Computed values

Formula & Space group & Case & Functional & Remark & Result & experiment \\
\hline
F$_{6}$KOs & R$\bar{3}$, #148 & - & SOGGA & - & onset energy of strong light absorption (abs. coeff. 10/μm) 4.165 eV; 589 nm reflectivity 7.664 %; 589 nm refractive index 1.766; imaginary part of the refractive index at 589 nm 0.000; 193 nm refractive index 1.489; imaginary part of the refractive index at 193 nm 0.004 & - \\
ordered GaP$_{0.6}$As$_{0.4}$ & C2, #5 & shear strain of +3.38% between the [010] and [001] directions & hybrid DFT (HSE06) & - & computed electronic band gap 1.82 eV & unstrained GaP0.6As0.4 (alloy, F-43m): band gap = 2.1 eV (300 K) \\
Ba$_{2}$CdNRu & P4/mmm, #123 & using the Ba$_{2}$RuZnN cell parameters & DFT (r2SCAN) & - & C$_{33}$ 273.1 GPa; C$_{44}$ 24.66 GPa; Poisson's ratio (Hill) 0.303; polycrystalline longitudinal elastic wave velocity v$_{l}$ 4.017 km/s; aggregate shear-wave velocity V$_{S}$ 2.138 km/s; θ$_{D}$ from elastic constants 242.5 K & - \\
PS & C2/m, #12 & - & HSE06+D3(BJ) & - & computed electronic band gap 1.45 eV & - \\
L10 CoPt & P4/mmm, #123 & +4.5% biaxial strain in (001), no Poisson relaxation & DFT (PBEsol) & - & magnetic moment 1.19 μB per atom & unstrained CoPt (P4/mmm): net moment = 1.2 μB/atom \\
Al$_{4}$BaO$_{8}$Sr & P$\bar{3}$1m, #162 & - & rigid-ion Morse (force field) & - & mean atomic volume 13.0 Å3/atom & - \\
AgZn$_{5}$ & Cmmm, #65 & - & MACE-MPA-0 (machine-learned potential) & - & mean atomic volume 15.2 Å3/atom & - \\
SrTa2O6 & P-31m & +2.4% biaxial strain in the (10-10) plane, other dimensions held & r²SCANh & - & computed electronic band gap 5.75 eV & unstrained SrTa2O6 (phase not stated): band gap = 4.4 eV (powder) \\
AgNi$_{2}$S$_{4}$ & P2/m, #10 & - & DFT (r2SCAN) & - & mean atomic volume 17.1 Å3/atom & - \\
GePtSiTi$_{2}$ & Immm, #71 & - & DFT (PBEsol) & - & mean atomic volume 15.0 Å3/atom & - \\
KNp$_{2}$Te$_{6}$ & Immm, #71 & +3% biaxial strain in (001), no Poisson relaxation & vdW-DF2 & - & D(E) averaged from about 0.2 eV below to about 0.2 eV above E$_{F}$ 0.758 states/eV per atom; degree of spin polarisation around E$_{F}$ 75.70 % & - \\
Pd$_{5}$V & Cmmm, #65 & - & PBEsol+SOC & - & D(E) averaged from about 0.2 eV below to about 0.2 eV above E$_{F}$ 1.068 states/eV per atom; maximum site-projected spin moment 0.802 μB; max. abs. orbital moment on a single atom 0.013 μB & - \\
Ba$_{2}$IrO$_{4}$ & I4/mmm, #139 & (100) in-plane biaxial strain of -0.8% & DFT (PBEsol) & - & mean atomic volume 14.8 Å3/atom & - \\
Ag$_{2}$Cu$_{2}$Zn & R$\bar{3}$m, #166 & using the Pt$_{2}$Cu$_{2}$Zn cell parameters & DFT (PBEsol) & - & computed electronic band gap 0.00 eV & - \\
LaRu2In2B & P4/mmm & - & DFT (PBEsol) & - & D(E) averaged from about 0.2 eV below to about 0.2 eV above E$_{F}$ 0.355 states/eV per atom & - \\
AlIrMoRh & Pmmm, #47 & - & DFT (r2SCAN) & - & bulk modulus K 255 GPa & - \\
GeSe$_{2}$ & Fdd2, #43 & shear strain of +3.6% between the [100] and [010] directions & DFT (r2SCAN) & - & strain energy 1.670 meV/atom; shear stress τ 0.479 GPa & - \\
hP12-B$_{2}$W & - & - & LDA (VWN) & - & D(E) averaged from about 0.4 eV below to about 0.4 eV above E$_{F}$ 0.274 states/eV per atom & - \\
Bi$_{2}$Li$_{2}$Th & P$\bar{3}$m1, #164 & - & r²SCAN+rVV10 & - & m$_{h}$* (harmonic average over directions) 0.281 m_e & - \\
Ag$_{2}$AlCu$_{2}$Ga$_{2}$InSe$_{4}$Te$_{4}$ & C2, #5 & - & TPSSh & - & computed lowest direct bandgap 0.995 eV & - \\
NbS$_{3}$SeTe$_{2}$W$_{2}$ & Cm, #8 & - & HSE06+D3(BJ) & doubtful: it includes the strain energy of another functional's geometry & heat of formation -0.71 eV/atom & - \\
CdPt$_{6}$Sc & P4/mmm, #123 & - & DFT (r2SCAN) & - & C$_{33}$ 290.1 GPa; C$_{44}$ 96.30 GPa; Poisson's ratio (Hill) 0.334; polycrystalline longitudinal elastic wave velocity v$_{l}$ 4.295 km/s; aggregate shear-wave velocity V$_{S}$ 2.144 km/s; θ$_{D}$ from elastic constants 284.9 K & - \\
S$_{4}$SnW & R3m, #160 & - & rVV10 & - & Hill-averaged shear modulus G$_{H}$ 25.93 GPa; Young's modulus (Voigt–Reuss–Hill average) 65.68 GPa; Poisson's ratio (Hill) 0.267 & - \\
SSe & P1, #1 & +3% biaxial strain in (001), no Poisson relaxation & rev-vdW-DF2 & doubtful: it relaxed to a cell whose proportions differ from the given one's by over 8% & electron effective mass m* 0.31 m_e & - \\